r2SCAN+D3(BJ) gives C20H10N4S2 (P-1) (under 3 GPa pressure) a volume of 9.6 Å³ per atom.
rVV10 gives ZrPtS4 (C2/m) a volume of 21.6 Å³ per atom.
rev-vdW-DF2 predicts that ZrSn2S2Se4 (Cm) has a volume of 25.2 Å³ per atom.
GGA-PBEsol predicts that Hf4TiC5 (R-3m) has a volume of 11.8 Å³ per atom.
SevenNet-0 (machine-learned potential) gives LiNbPt2 (P4/mmm) (+2% biaxial strain in the (001) plane) a volume of 15.7 Å³ per atom.
GGA-PBEsol predicts that Ag3AlGa2S6 (P31c) has a volume of 18.2 Å³ per atom.
r²SCAN predicts that ZrPd6Ga (Cmmm) (Cmmm ordering) has a volume of 15.4 Å³ per atom.
rVV10 predicts that PtZrVTe6 (Cm) has a volume of 29.0 Å³ per atom.
r²SCAN gives K2BiSbO4 (C2) a volume of 18.9 Å³ per atom.
r²SCAN gives SrLa2Al2Ge4 (P1) (Cm ordering) a volume of 23.5 Å³ per atom.
vdW-DF3-opt2 predicts that Sr2Os4GeP3 (Amm2) has a volume of 18.0 Å³ per atom.
MACE-MPA-0 (machine-learned potential) predicts that Co2Ag3Al3 (P4/mmm) (under 2.5 GPa pressure) has a volume of 14.3 Å³ per atom.
PET-MAD-S 1.6 (machine-learned potential) gives Ag5Sn2 (P-1) a volume of 19.5 Å³ per atom.
HSE predicts that Zr6Ge2N (P-31m) (+1% biaxial strain parallel to (11-20)) has a volume of 20.5 Å³ per atom.
HSE gives LuScCu2O2Se2 (P4mm) a volume of 15.5 Å³ per atom.
GGA-PBEsol gives LuAu3As2 (C2/m) (under 7.5 GPa pressure) a volume of 18.3 Å³ per atom.
MACE-MPA-0 (machine-learned potential) gives K2Ag2TiS4 (C222) (C222 configuration, 100% heteroatomic pairs) a volume of 26.4 Å³ per atom.
HISS predicts that Ni12AlP3 (P4/mmm) (at 12 GPa) has a volume of 9.8 Å³ per atom.
revTPSS predicts that Sr2HgGe (Fm-3m) has a volume of 29.5 Å³ per atom.
r²SCAN gives FeCo6Ga3 (P21/m) a volume of 11.6 Å³ per atom.
GGA-PBEsol predicts that Ag2CdSiS2Se2 (C2) (-0.8% uniaxial deformation along [010]) has a volume of 23.1 Å³ per atom.
GGA-PBEsol predicts that elpasolite Cs2KVF6 has a volume of 18.2 Å³ per atom. Experimentally, it has a volume of 18.51 Å³/atom (diffraction).
GGA-PBEsol predicts that Fe3GaCd2 (P4/mmm) has a volume of 14.2 Å³ per atom.
r²SCAN predicts that Cr4Mg (I4/m) has a volume of 12.5 Å³ per atom.